Crystal, Space group, System, Theory, Remark, Result, expt.
scheelite-type YVO4, I4_1/a, -, DFT-HSE06, -, theoretical smallest direct gap 4.400 eV, YVO4 (I41/amd): band gap 3.5 eV
Rb3Li2I5, Immm, -, PBEsol+D3(BJ), doubtful, hole mass (harmonic mean over directions) 0.795 m_e, -
orthorhombic C2N2, Pbca, at 4 GPa, HSE06+D3, -, lattice constant a 5.582 Å; lattice constant b 6.624 Å; lattice constant c 5.706 Å; density 1.638 g/cm³; mean distance to the nearest neighbour 1.151 Å; shortest distance from C to its first shell of neighbours 1.151 Å, -
KN3, R-3m, -, HSEsol, -, lowest optical phonon at the zone centre (negative if imaginary) 129.5 cm⁻¹, -
tetragonal SrMg6InGa, P4mm, -, DFT-PBEsol, -, bulk modulus 39 GPa, -
monoclinic In3GaSe2S2, Cm, -, optB88-vdW, -, electron effective mass 0.26 electron masses, -
monoclinic CuCdGaS3, Cm, "(001) biaxial strain, ε = -3%", DFT-HSE06, -, "theoretical smallest direct gap 1.483 eV; energy relative to the unstrained cell 11.76 meV/atom; mean in-plane stress, positive in tension -3.036 GPa", -
Rh2Cu3, R-3m, -, HSE03, -, bulk modulus 178 GPa, -
monoclinic IrPdIn, C2/m, -, DFT-r2SCAN, -, "density of states within about 0.2 eV of the Fermi level 0.702 states/eV per atom; Drude plasma energy (mean over directions) 3.287 eV; resistivity times mean free path, ρλ (mean over directions) 15.03 10⁻¹⁶ Ω m²", -
tetragonal MgHgSi2P4, I-4, -, DFT-PBEsol, -, formation energy -0.27 eV per atom, -
orthorhombic YScIn2N4, Cmmm, -, DFT-PBEsol, -, lowest optical phonon at the zone centre (negative if imaginary) 113.5 cm⁻¹, -
wurtzite CdO, P63mc, -, DFT-PBEsol, without LO-TO splitting, highest zone-center phonon 433 cm⁻¹, "CdO (rocksalt, Fm-3m): highest zone-centre phonon 262 cm⁻¹ (infrared measurements)"